With PET-OMAD-S (machine-learned potential), we obtain for InSc5N6 (space group #164) a volume of 11.4 Å³ per atom. With PBE+D3(BJ), we obtain for AlPd3Ti2Cl2 (space group #119) a volume of 18.3 Å³ per atom. With LDA, we obtain for Sc2Ge2Te5 (space group #164) ((0001) biaxial strain, ε = -1%) a mean electron effective mass of 0.52 electron masses. With optB88-vdW, we obtain for WTaS4 (space group #187) ((0001) biaxial strain, ε = +1%) a volume of 19.4 Å³ per atom. With GGA-PBEsol, we obtain for Hf2TaN3 (space group #187) a volume of 11.3 Å³ per atom. Calculations on B-Ta2O5 (space group #15) with GGA-PBEsol yield a volume of 12.0 Å³ per atom. In the lab, Ta2O5 (Pmmm) shows a volume of 12.73 Å³/atom (diffraction). With GGA-PBE, we obtain for SiO2 (space group C2/c) (-1.5% biaxial strain in the (001) plane) a volume of 15.0 Å³ per atom. Experimentally, unstrained SiO2 (C2/c) has a volume of 17.22 Å³/atom (diffraction). Calculations on AuCoSi2As2 (space group #160) (in the CoZnSi2As2 lattice) with GGA-PBEsol yield a calculated band gap of 0.00 eV.